First-principles data

## CuNiS₂ (R3m)
DFT (PBEsol) results
bulk elastic modulus: 122 GPa

## Sr₂TiRuO₆ (C2/m), neutral V_{O} center, oxygen chemical potential at its upper limit
DFT (r2SCAN) results
defect formation energy: 4.23 eV

## Sc₄NiGe₈(102) surface (Pmm2), spin-restricted
DFT (r2SCAN) results
surface energy: 1.15 J/m2

## Ca₂Cu₂Si (C2/c)
DFT (r2SCAN) results
total magnetic moment per atom: 0.00 Bohr magnetons per atom

## Zr2Be3Si (Fmmm), (111) surface
DFT (r2SCAN) results
surface energy: 2.14 J/m2

## Pd₄Pt₅Al₄ (I4/m)
DFT (r2SCAN) results
heat of formation: -0.79 eV per atom

## Y₁₆CrSe₁₅S₁₆ (Cm)
DFT (r2SCAN) results
shear elastic modulus: 35 GPa
Young modulus: 89 GPa

## Y4Mg3Zn (P4/mmm)
DFT (r2SCAN) results
bulk elastic modulus: 48 GPa

## BaPtIn₆ (P4/mmm)
r²SCAN+rVV10 results
bulk elastic modulus: 62 GPa

## Ni6SiAs (P4/mmm)
DFT (r2SCAN) results
heat of formation: -0.28 eV per atom

## InNbO₄ (C2/m)
DFT (r2SCAN) results
shear elastic modulus: 46 GPa
Young modulus: 127 GPa

## wurtzite AlAs (P6₃mc)
HSE06+D3 results
heat of formation: -0.54 eV per atom
lab value: AlAs (F-43m): formation enthalpy = -120 kJ/mol (298 K, thermochemical tables)

## Cu₂MgSnS₄ (I4̄)
an optimally tuned hybrid (PBE-based) results
tuned SR EXX fraction: 23.9 %
spread Ω of the Wannier function used in the optimal tuning: 3.98 Å²

## YTi₂N₂ (Immm)
DFT (r2SCAN) results
calculated density: 5.13 g/cm³
E_compound − E_competing phases: 38 meV per atom
crystal binding energy relative to isolated atoms: 6.23 eV per atom
density of states at the Fermi energy: 0.54 per eV per atom

## BiSbTe₃ (R3m)
r²SCAN+D4 results
Wulff shape elongation: 1

## NaIrGe (P4/nmm)
DFT (r2SCAN) results
bulk elastic modulus: 59 GPa